[r²SCAN] Sr2Ag2O3 (Pmmn): ΔEf = -1.78 eV per atom
[r²SCAN+rVV10] Ga₂TaSe₅ (gallium tantalum selenide) (P1): ρ_calc = 6.15 g cm⁻³, E_compound − E_competing phases = 61 meV per atom, cohesion energy = 4.21 eV per atom, total density of states (TDOS) at EF = 0.25 per eV per atom
[HSE] InAl4N5 (Cc): calculated smallest direct gap = 4.13 eV, ρ_calc = 4.32 g cm⁻³; vs measured: Al0.8In0.2N (alloy, P63mc): band gap = 4.24 eV (film, along c, 300 K, spectroscopic ellipsometry)
[r²SCAN+rVV10] Al2Te2S (Imm2): net magnetization = 0.00 Bohr magnetons per atom
[r²SCAN] Zr₄O (zirconium oxide) (Cmce), (041) surface: surface energy γ = 1.77 J m⁻²
[r²SCAN] RuIrO3 (P21/c): calculated band gap Eg = 0.00 eV
[r²SCAN] Cr4Ga17Ge4 (I4/m): ρ_calc = 6.46 g cm⁻³, cohesion energy = 3.03 eV per atom, total density of states (TDOS) at EF = 0.40 per eV per atom
[r²SCAN] BiPtRhIrO6 (C2): ρ_calc = 9.37 g cm⁻³, E_compound − E_competing phases = 299 meV per atom, cohesion energy = 4.43 eV per atom
[r²SCAN+U] BiFe₃O₆ (bismuth iron oxide) (Pc): volume = 11.2 Å³/atom
[r²SCAN] Zr-Fe-Sn compound ZrFeSn₂ (Cmmm) (remark: the magnetic order is undecided): net magnetization = 0.66 Bohr magnetons per atom
[r²SCAN] NaRh₂NbO₆ (sodium rhodium niobium oxide) (P3̄1m): volume = 14.3 Å³/atom
[r²SCAN] ZrVGe (P-62m): net magnetization = 0.00 Bohr magnetons per atom
[HSE] BaV₂O₂F₈ (P1̄): calculated smallest direct gap = 5.63 eV, ρ_calc = 3.17 g cm⁻³, E_compound − E_competing phases = -42 meV per atom
[r²SCAN] Li₂Cu₂O₃ (lithium copper oxide) (C2): volume = 9.2 Å³/atom
[r²SCAN] FeSn₂Ge (iron tin germanide) (P3̄m1): ΔEf = 0.05 eV per atom
[r²SCAN+rVV10] Ga₂IrO₅ (gallium iridium oxide) (P2/m) (remark: the magnetic order is undecided): maximum local magnetic moment = 0.45 μB, magnetisation μ0M = 0.00 T, abs((N_↑ − N_↓)/(N_↑ + N_↓)) at EF = 0.00 %, energy change from FM to the most stable non-FM ordering = -3 meV per magnetic atom